Calculated properties

CrRh3O6 in R3 | r²SCAN+U | volume per atom 10.4 A^3/atom
Li3CuMn8O16 in Pmm2, orthorhombic | r²SCAN+U | volume per atom 10.2 A^3/atom
GdIrO3 in Cmcm | r²SCAN | volume per atom 11.6 A^3/atom
Pd5Te4 in P2_1/c, monoclinic | r²SCAN+rVV10 | volume per atom 21.6 A^3/atom
Li6O2(O2) in C2/m, monoclinic | r²SCAN | volume per atom 8.8 A^3/atom
GeSe3S in P21 | r²SCAN+rVV10 | volume per atom 27.7 A^3/atom
Cu4SnTe4 in C2/m, monoclinic | r²SCAN+rVV10 | volume per atom 23.5 A^3/atom
BaCa2O3 in P63/mmc | r²SCAN | volume per atom 15.8 A^3/atom
B3P3N8 in P-4, tetragonal | HSE06 | volume per atom 7.9 A^3/atom
SnIrO4 in Cmmm, orthorhombic | r²SCAN+rVV10 | volume per atom 11.4 A^3/atom
TlIn3S5 in C2/m, monoclinic | r²SCAN | volume per atom 24.3 A^3/atom; vs experiment: volume = 23.56 Å³/atom (diffraction)
Rh4SnV3O16 in Pmm2, orthorhombic | r²SCAN | volume per atom 10.4 A^3/atom
BiPt2O4 in I4_1/a, tetragonal | r²SCAN | volume per atom 12.7 A^3/atom
Sc6Si in P-1, triclinic, spin-paired calculation | r²SCAN | volume per atom 22.9 A^3/atom
Ca4O3 in Pmmm | r²SCAN | volume per atom 17.3 A^3/atom
Mn2HfSe4 in P4_122, tetragonal | r²SCAN+rVV10 | volume per atom 23.7 A^3/atom
HfZn5 in F-43m, cubic, spin-paired calculation | r²SCAN | volume per atom 15.4 A^3/atom
Sr3CoNbN4 in C2/c, monoclinic | r²SCAN | volume per atom 17.9 A^3/atom
FeGa2S5 in P2/c | r²SCAN+rVV10 | volume per atom 18.8 A^3/atom
Ba3Mn2As2Te2 in R-3m, rhombohedral | r²SCAN+rVV10 | volume per atom 32.4 A^3/atom
L21 Co2ZrAl | r²SCAN | volume per atom 14.1 A^3/atom
Te2Se2O3 in P1, triclinic | r²SCAN+rVV10 | volume per atom 19.7 A^3/atom
CSb7 in P321 | r²SCAN+rVV10 | volume per atom 28.4 A^3/atom
NbSiO4 in I4/mcm, tetragonal | r²SCAN | volume per atom 9.4 A^3/atom